DFT results

1. ordered Si<sub>0.5</sub>Sn<sub>0.5</sub> [P6<sub>3</sub>mc, #186]: DFT-r2SCAN theoretical band gap 0.67 eV
2. Cd<sub>2</sub>CaSb<sub>2</sub> [P-3m1, #164]: M06-HF theoretical smallest direct gap 5.447 eV
3. wurtzite BP [P63mc], +0.8% uniaxial strain along [11-20]: DFT-HSE06 theoretical smallest direct gap 3.549 eV [measured: BP (F-43m): smallest direct gap = 4.25 eV (film, photo- and electroreflectance)]
4. Sb<sub>4</sub>AlNAs<sub>4</sub> [I-4, #82]: DFT-r2SCAN density of states within about 0.2 eV of the Fermi level 0.072 states/eV per atom
5. Hg<sub>2</sub>Cd<sub>2</sub>STe<sub>3</sub> [R3m, #160]: revPBE0+SOC theoretical band gap 0.36 eV
6. B2 AlY: DFT-r2SCAN density of states within about 0.4 eV of the Fermi level 0.390 states/eV per atom
7. TaSi<sub>2</sub>C<sub>3</sub> [Imm2, #44]: DFT-r2SCAN theoretical band gap 0.00 eV
8. AgAu<sub>3</sub> [Pmm2, #25]: DFT-PBEsol volume 16.9 Å³ per atom
9. Mg<sub>2</sub>SrH<sub>6</sub> [P4/mmm, #123]: DFT-HSE06 (remark: without LO-TO splitting) highest zone-center phonon frequency 1783 cm⁻¹
10. AlPd<sub>2</sub>Zr [Fm-3m, #225], on the lattice of ZrPd2In: DFT-HSE06 density of states within about 0.2 eV of the Fermi level 0.570 states/eV per atom, mean Fermi velocity 4.938 10⁵ m/s
11. Heusler AlRu<sub>2</sub>Nb, +1.6% uniaxial strain along [001]: DFT-r2SCAN (remark: without LO-TO splitting) highest zone-center phonon frequency 307 cm⁻¹
12. ScZrNi2 [Amm2]: DFT-PBEsol Poisson's ratio (Hill average) 0.370, longitudinal speed of sound in a polycrystal 5.157 km/s, transverse speed of sound in a polycrystal 2.341 km/s, elastic Debye temperature 311.9 K
13. ScRbPH [P6<sub>3</sub>mc, #186]: M05-2X theoretical band gap 4.93 eV
14. B19 PtV [Pmma, #51], +0.8% uniaxial strain along [010]: DFT (LDA) density of states within about 0.2 eV of the Fermi level 0.997 states/eV per atom, mean Fermi velocity 3.097 10⁵ m/s
15. Cu<sub>3</sub>Pt<sub>2</sub> [C2/m, #12]: DFT-r2SCAN electron-phonon coupling constant λ 0.160, electrons' mean free path at 300 K 18.84 nm
16. NbZrS3Te [P3m1]: HSE06+D3(BJ) density of states within about 0.2 eV of the Fermi level 0.412 states/eV per atom, shear modulus (Hill average) 36.85 GPa, Young's modulus (Hill average) 88.50 GPa, elastic constant C11 149.2 GPa, elastic constant C12 32.29 GPa, elastic constant C13 11.69 GPa
17. Pt<sub>2</sub>Ni<sub>3</sub>Co [P3m1, #156]: EAM (force field) shear modulus (Hill average) 59.49 GPa, Young's modulus (Hill average) 160.8 GPa, elastic constant C11 267.9 GPa, elastic constant C12 142.4 GPa, elastic constant C13 128.4 GPa, elastic constant C33 294.6 GPa
18. AgIr7 [P4/mmm], -1.5% biaxial strain in the (110) plane: DFT-HSE06 theoretical band gap 0.00 eV
19. InAgHf<sub>2</sub> [P4/mmm, #123]: DFT-r2SCAN density of states within about 0.2 eV of the Fermi level 0.721 states/eV per atom, mean Fermi velocity 4.114 10⁵ m/s, Drude plasma energy (mean over directions) 4.569 eV, Drude plasma energy (in the basal plane) 4.899 eV, Drude plasma energy (along c) 3.825 eV, resistivity times mean free path, ρλ (mean over directions) 12.05 10⁻¹⁶ Ω m²
20. MgVI4 [R-3m]: DFT (LDA) (remark: doubtful: it includes the strain energy of another functional's geometry) formation energy -1.02 eV per atom
21. HfNb<sub>2</sub>TaN<sub>4</sub> [Pmm2, #25]: PET-OMAD-S (machine-learned potential) (remark: without LO-TO splitting) highest zone-center phonon frequency 560 cm⁻¹
22. Ba<sub>2</sub>H<sub>3</sub>Br [P-3m1, #164], +4.5% shear strain between [11-20] and [1-100]: GW (G₀W₀@PBE) theoretical smallest direct gap 3.849 eV
23. Sc<sub>2</sub>OS<sub>2</sub> [Cmc2<sub>1</sub>, #36]: HSE06+D3(BJ) volume 15.7 Å³ per atom
24. BiLiTe<sub>2</sub> [R-3m, #166]: DD-RSH-CAM theoretical smallest direct gap 1.503 eV
25. Li2ReBr6 [R-3]: r²SCAN+rVV10 (remark: not the ground state) volume 25.3 Å³ per atom
26. CaCuP [P63/mmc]: DFT-r2SCAN (remark: without LO-TO splitting) highest zone-center phonon frequency 301 cm⁻¹
27. NbNi2Al3 [P4/mmm]: DFT-r2SCAN resistivity from phonons at 300 K (in the basal plane) 12.80 μΩ cm, resistivity from phonons at 300 K (along c) 13.02 μΩ cm, electron-phonon coupling constant λ 0.284, electrons' mean free path at 300 K 12.38 nm
28. In<sub>3</sub>IrLa<sub>4</sub> [Pmm2, #25]: DFT-r2SCAN density of states within about 0.2 eV of the Fermi level 0.902 states/eV per atom
29. Ru<sub>2</sub>BaO<sub>6</sub> [P-31m, #162], on the lattice of CaRu2O6: DFT-r2SCAN density of states within about 0.2 eV of the Fermi level 0.538 states/eV per atom
30. ZrSrF<sub>6</sub> [Fm-3m, #225]: mBEEF mean electron effective mass 0.70 electron masses
31. YInNa<sub>2</sub>IBr<sub>5</sub> [P1, #1], on the lattice of Na2InSbIBr5: DFT-HSE06 theoretical band gap 3.95 eV
32. Na2BaS2 [I4/mmm]: DFT-HSE06 theoretical band gap 3.33 eV